First-principles data

When VSb2 (I4/mcm, tetragonal) (at the lattice parameters of TiSb2) is calculated with DFT (LDA), the computed band gap is 0.0 eV.
We ran PBE0 on C (Fd-3m) and found that its computed band gap is 6.1 eV. Measurements on it find a band gap of 5.48 eV (diamond, 298 K).
When Cu3TaSe4 (P-43m, cubic) is calculated with DFT-PBE, the computed band gap is 1.6 eV. In experiments on it, the band gap is 2.36 eV (powder, optical measurement).
When chalcopyrite Ga2PAs is calculated with DFT-HSE06, the computed band gap is 2.1 eV. Measurements on Ga2PAs (alloy, F-43m) find a band gap of 2.0 eV (300 K).
When rock-salt NaF (Fm-3m, cubic) (uniaxial [111] strain of +2%) is calculated with GW (G0W0@PBE), the computed band gap is 10.5 eV. When unstrained NaF (NaCl structure, Fm-3m) is measured, the band gap is 11.6 eV.
We ran DFT (LDA) on δ-Al3Ni2 (P-3m1) (at 6 GPa) and found that its computed band gap is 0.0 eV.
When AlGa2N2P (I-4m2) is calculated with DFT-PBEsol (remark: doubtful: the gap is so narrow that the bands may be crossed or inverted), the computed band gap is 0.1 eV.
When LiRhO2 (R-3m, rhombohedral) is calculated with DFT-PBEsol, the computed band gap is 0.6 eV.
When wurtzite CdS (P6_3mc, hexagonal) is calculated with DFT-HSE06, the computed band gap is 2.3 eV. Experiment gives CdS (P63mc) a band gap of 2.42 eV (wurtzite, at Γ).
We ran PBE0 on ScGaN2 (P3m1, trigonal) and found that its computed band gap is 4.2 eV.
We ran DFT-PBEsol on HfMoCN (P3m1) and found that its computed band gap is 0.0 eV.
We ran DFT-PBEsol on cubic BaF2 (+2.4% strain along [001], no Poisson relaxation) and found that its computed band gap is 6.6 eV. As measured, unstrained BaF2 (Fm-3m) has a band gap of 10.5 eV.